First-principles data

Task: estimate the GGA-PBE result for V5B4S4 in P2/m.
Answer: atomic volume 12 Å³ per atom

Experiment gives KMnO4 (Pnma) a volume of 16.20 Å³/atom (diffraction).
Q: What does r2SCAN+rVV10 give for KMnO4 in I41/a?
A: The atomic volume is 15 Å³ per atom.

Task: estimate the GGA-PBEsol result for CaCuO2 in Cmcm.
Answer: atomic volume 12 Å³ per atom

Task: estimate the GGA-PBE result for Ca7Al in Fm-3m.
Answer: atomic volume 37 Å³ per atom

In the lab, RbAuTe (Pmma) shows a volume of 36.20 Å³/atom (diffraction).
Q: What does r2SCAN+rVV10 give for RbAuTe in Pmma?
A: The atomic volume is 35 Å³ per atom.

Task: estimate the r²SCAN result for RbMnFeS3 in C2221.
Answer: atomic volume 25 Å³ per atom

Q: What does r²SCAN give for Li5N2 in I41/amd?
A: The atomic volume is 11 Å³ per atom.

Q: What does r2SCAN+rVV10 give for CsInBr3 in P21/c?
A: The atomic volume is 40 Å³ per atom.

Task: estimate the GGA-PBE result for Gd3Mg2Au5 in R-3m.
Answer: atomic volume 22 Å³ per atom

Task: estimate the r²SCAN result for SrAg6O8 in Fm-3m.
Answer: atomic volume 17 Å³ per atom

Task: estimate the r2SCAN+rVV10 result for MgNi(OH)6 in R3.
Answer: atomic volume 7 Å³ per atom

Q: What does r²SCAN give for inverse perovskite Sr3SnO (no spin)?
A: The atomic volume is 27 Å³ per atom.

Q: What does r2SCAN+U+rVV10 give for Tl3CrCl5 in P4bm?
A: The atomic volume is 28 Å³ per atom.

Q: What does r²SCAN give for Te4O11F2 in C2221?
A: The atomic volume is 11 Å³ per atom.

Task: estimate the r²SCAN result for (C6H2O2Cl2)(Br2) in P-1.
Answer: atomic volume 19 Å³ per atom

Task: estimate the r2SCAN+rVV10 result for RbBa5Sn2Bi in Amm2.
Answer: atomic volume 44 Å³ per atom